With DFT-LDA, we obtain for Sn2S2SeTe in P3m1, no. 156 ((0001) plane strained biaxially by +2%) a DOS within ~0.2 eV of EF of 0.258 states/eV per atom, a strain-induced change in total energy of 6.229 meV/atom and an average in-plane stress (σxx + σyy)/2 (tensile > 0) of 1.960 GPa.
With SevenNet-0+D3(BJ) (machine-learned potential), we obtain for LiBaCl3 in Pm-3m a bulk modulus B0 of 39 GPa.
With GW (G0W0@PBE), we obtain for ordered InSe0.5S0.5 in R3m, no. 160 ((0001) plane strained biaxially by +1.5%) a computed min. direct gap of 0.750 eV.
Calculations on NaCl-type ScAs with GGA-PBE yield a DOS within ~0.2 eV of EF of 0.136 states/eV per atom, a polarization-averaged intraband plasma energy of 3.106 eV and a direction-averaged ρλ of 37.84 10⁻¹⁶ Ω m².
With GGA-PBE, we obtain for altaite (PbTe) (uniaxial ε_[001] = +2%, ε⊥ = 0) an average nearest-neighbor distance of 3.285 Å, a shortest center-to-vertex distance in the Te coordination polyhedron of 3.285 Å and a longest center-to-vertex distance in the Te coordination polyhedron of 3.350 Å.
Calculations on aluminum indium gallium oxide (Al2InGaO6) in P-3m1, no. 164 with MACE-MPA-0 (machine-learned potential) yield a frequency of the lowest Γ-point optical mode (negative values denote imaginary frequencies) of 93.75 1/cm.
Calculations on the Li-Mg compound LiMg in P4/mmm, no. 123 (with the lattice vectors of LiBi) with r²SCAN yield an elastic stiffness constant C44 of 23.84 GPa.
Calculations on H2O in C2221 with DFT-LDA (remark: doubtful: it includes the strain energy of another functional's geometry) yield an energy per atom referenced to the I41/amd structure of -40.94 meV/atom.
Calculations on CdZnSeTe in R3m, no. 160 ((10-10) plane strained biaxially by -3.6%) with PET-OMat-S (machine-learned potential) (remark: without LO-TO splitting) yield a highest-frequency Γ mode without LO–TO splitting of 211 1/cm.
Calculations on TaSnS2Se2 in P3m1 with PBE+D3(BJ) yield an atomic volume of 21.4 Å^3/atom.
With PET-MAD-S 1.6 (machine-learned potential), we obtain for GaAlAsSb in Pmm2 a bulk modulus B0 of 58 GPa.
Calculations on NaZnBO3 in C2/c, no. 15 with HSE06@PBE yield a computed energy gap of 4.93 eV.
Calculations on the Mo-Ru-Al compound MoRu2Al in Fm-3m, no. 225 with GGA-PBE yield a DOS within ~0.2 eV of EF of 0.968 states/eV per atom, a mean magnitude of the group velocity on the Fermi surface of 2.390 10⁵ m/s, a polarization-averaged intraband plasma energy of 3.643 eV, a direction-averaged ρλ of 10.54 10⁻¹⁶ Ω m², a Hill shear modulus of 85.24 GPa and a VRH Young's modulus of 229.1 GPa.
With LAK, we obtain for the Hf-Au-Ag-Al compound Hf4AuAgAl6 in C2/m, no. 12 ((001) plane strained biaxially by +2%) (remark: doubtful: the average over energy may be far from the value at the Fermi level itself, and can even change the other way) a DOS within ~0.4 eV of EF of 0.582 states/eV per atom.
With AM05, we obtain for C15 CaPd2 in Fd-3m a DOS within ~0.2 eV of EF of 0.580 states/eV per atom.
Calculations on SnGeSi6O16 in C2, no. 5 with PBE+D3(BJ) yield a hole effective mass (harmonic mean over directions) of 2.948 m₀.
With HSE06@PBE, we obtain for the Ba-Mg-Bi compound BaMg2Bi2 in P-3m1, no. 164 (uniaxially strained by +2.4% along [0001]) a computed energy gap of 1.21 eV.
Calculations on the Ta-W compound TaW in Cmmm, no. 65 (uniaxially strained by -3% along [010]) with r²SCAN yield a longest center-to-vertex distance in the W coordination polyhedron of 2.815 Å and a mean lateral strain ε_lat of 1.183 %.
Calculations on AgNS2 in Imm2, no. 44 with r2SCAN+D3(BJ) yield an E_f of 0.44 eV atom⁻¹.
Calculations on La in Im-3m, no. 229 with DFT-LDA yield an atomic volume of 35.1 Å^3/atom. Experimentally, La (Fm-3m) has a volume of 37.30 Å³/atom (diffraction).
With GGA-PBE, we obtain for rhenium iron cobalt boride (Re2FeCo20B6) in Fm-3m, no. 225 a maximum local spin moment of 2.760 μ_B.
With r²SCAN, we obtain for LuYGa2O6 in Imm2 an atomic volume of 10.9 Å^3/atom.
Calculations on scandium aluminum phosphide (Sc2AlP3) in P-6m2, no. 187 (P = 7.5 GPa) with r²SCAN yield an atomic volume of 17.2 Å^3/atom.
Calculations on TaHfSe4 in P-6m2 with PBE+D3(BJ) yield an E_f of -0.97 eV atom⁻¹.
Calculations on the Nb-W compound NbW3 in Fm-3m, no. 225 with SevenNet-l3i5 (machine-learned potential) yield a polycrystalline longitudinal sound velocity of 5.017 km/s, a transverse elastic wave velocity in the polycrystal of 2.132 km/s and a Debye temperature from elastic wave velocities of 280.8 K.
Calculations on molybdenum oxide (MoO3) in Pm-3m, no. 221 (with the lattice vectors of OsO3) with r²SCAN yield a Hill shear modulus of 131.5 GPa, a VRH Young's modulus of 342.0 GPa, an elastic stiffness constant C11 of 712.6 GPa, an elastic stiffness constant C12 of 72.18 GPa and an elastic stiffness constant C44 of 65.24 GPa.
With HSE06@PBE, we obtain for ZnSO4 in I-4 a computed energy gap of 6.66 eV.
With HSE06@PBE, we obtain for Al4TeSe2S in P3m1, no. 156 a computed min. direct gap of 1.733 eV.
Calculations on TiSiC2 in P6_3mc, no. 186 (with the lattice vectors of HfSiC2) with GGA-PBEsol yield a frequency of the lowest Γ-point optical mode (negative values denote imaginary frequencies) of 110.6 1/cm.
With GFN1-xTB (tight binding), we obtain for ordered GaP0.75As0.25 in P-4m2, no. 115 (with the lattice vectors of In4P3As) (remark: without LO-TO splitting) a highest-frequency Γ mode without LO–TO splitting of 268 1/cm.
Calculations on Ta3SiGe4 in P-43m, no. 215 with rev-vdW-DF2 yield a DOS within ~0.2 eV of EF of 0.688 states/eV per atom.
Calculations on barium strontium niobium oxide (BaSrNb2O6) in Fm-3m, no. 225 with MACE-MPA-0 (machine-learned potential) (remark: without LO-TO splitting) yield a highest-frequency Γ mode without LO–TO splitting of 657 1/cm.